TiNiSi$_{2}$ [#31] / PET-OMat-S (machine-learned potential) / V/N 13.1 Å³ per atom
NbSiC$_{2}$ [#156] / DFT (r2SCAN) / D(E) averaged from about 0.4 eV below to about 0.4 eV above E$_{F}$ 0.253 states/eV per atom
(11-20)-oriented hexagonal MgB$_{2}$ surface, 7.7 Å film / PET-MAD-S 1.6 (machine-learned potential) / surface energy σ 2.50 J/m²
CuAlTe$_{2}$ [#156], Cl$_{\mathrm{Te}}$ (next to 3 Al and 1 Cu), 12.5% Cl / DFT-PBEsol / a-axis length 4.251 Å / unit-cell parameter c 6.951 Å / mean dopant-site bond length (CN = 4) 2.900 Å / ΔV$_{atom}$/V$_{atom}$ 0.147 %
Ca$_{3}$MgF$_{8}$ [#221] / DFT-PBE (remark: doubtful: the cell and its end members may not have kept one structure) / alloy formation enthalpy from the Fm-3m parent compounds CaF$_{2}$ and MgF$_{2}$ 28.25 meV/atom
In5GaTe2Se4 [Cm], sheet, 2 layers / r²SCAN+rVV10 (remark: doubtful) / IP 5.78 eV
MnGaGe [P4/nmm], (001) surface, 11.7 Å film / DFT-PBE / magnetic moment per atom 0.75 Bohr magnetons per atom
Hf$_{3}$SnSe$_{2}$S$_{6}$, neutral V$_{\mathrm{S}}$ (next to 2 Hf and 1 Sn) in a sheet, 36-atom cell / hybrid DFT (HSE06) (remark: doubtful) / IP 6.27 eV
Pt$_{5}$Ga$_{3}$ [#65], Zn$_{\mathrm{Ga}}$ (next to 2 Ga and 10 Pt), 1 in 12 / MACE-MPA-0 (machine-learned potential) / substitution energy E$_{sub}$ 0.12 eV
SnGe3SSe3 [R3m], neutral Ge vacancy (next to 3 S and 3 Se), 32-atom cell / DFT (r2SCAN) / mean radial shift ⟨Δr⟩ of the defect's first neighbours (negative if inward) 0.048 Å / maximum host-atom displacement 0.529 Å
ordered Ga$_{0.8}$Al$_{0.2}$Sb [#44] / DFT-PBEsol / E$_{f}$ -0.12 eV/atom
rhombohedral Al$_{4}$C$_{3}$ / DFT-PBEsol (remark: doubtful: it includes the strain energy of another functional's geometry) / E$_{f}$ -0.07 eV/atom [expt.: formation enthalpy -49.5 kcal/mol (rhombohedral)]
Cd2ZnS2Se [P3m1], Au substituting for Zn, 1 in 4 / HSE03 / computed max. energy gap near E$_{F}$ 1.297 eV / computed ε(lowest unoccupied) − ε(highest occupied) 0.000 eV
ordered In$_{0.5}$Al$_{0.5}$P$_{0.5}$Sb$_{0.5}$ [#160] / DFT-PBE / V/N 28.0 Å³ per atom
ZrB$_{2}$, slab model of the (11-20) surface, about 9 Å thick / PW91 / electron work function 3.97 eV
(1 1 0)-oriented PbGe surface [#216], 11.4 Å film / DFT-PBE (remark: doubtful) / D(E) averaged from about 0.2 eV below to about 0.2 eV above E$_{F}$ 0.266 states/eV per atom
(1 0 0)-oriented HfNi$_{2}$Si$_{2}$ surface [#139], 7.5 Å film / DFT-PBEsol (remark: doubtful: it includes the strain energy of another functional's geometry) / surface energy σ 2.52 J/m²
(0 0 1)-oriented PdAs$_{2}$ surface [#205], 6.0 Å film / DFT-PBEsol / surface energy σ 0.89 J/m²
HfSnS$_{2}$Se$_{2}$ [#6] / hybrid DFT (HSE06) / computed lowest direct bandgap 1.155 eV
C [#166], neutral V$_{\mathrm{C}}$ (site 2 of 2), 36-atom cell, from the pure elements / DFT (r2SCAN) (remark: doubtful: it includes the strain energy of another functional's geometry) / ΔE$_{f}$ 8.01 eV
AuCuSn2 [P-3m1], (11-20) surface, 4.2 Å film / DFT-PBEsol / avg. NN distance r$_{NN}$ 2.605 Å / film thickness t from the outermost nuclear positions 2.276 Å / closest atom–atom distance 2.598 Å
H2MnO2 [C2/m], Ni substituting for Mn, 1 in 6 / rev-vdW-DF2 / a-axis length 5.689 Å / b-axis length 3.279 Å / unit-cell parameter c 4.603 Å / mean dopant-site bond length (CN = 6) 2.104 Å / ΔV$_{atom}$/V$_{atom}$ -2.193 %
face-centered cubic Au / RPBE / V/N 18.9 Å³ per atom [expt.: volume 16.88 Å³/atom (293 K, diffraction)]
Y$_{4}$P$_{3}$S [#221] / DFT (LDA) / V/N 21.0 Å³ per atom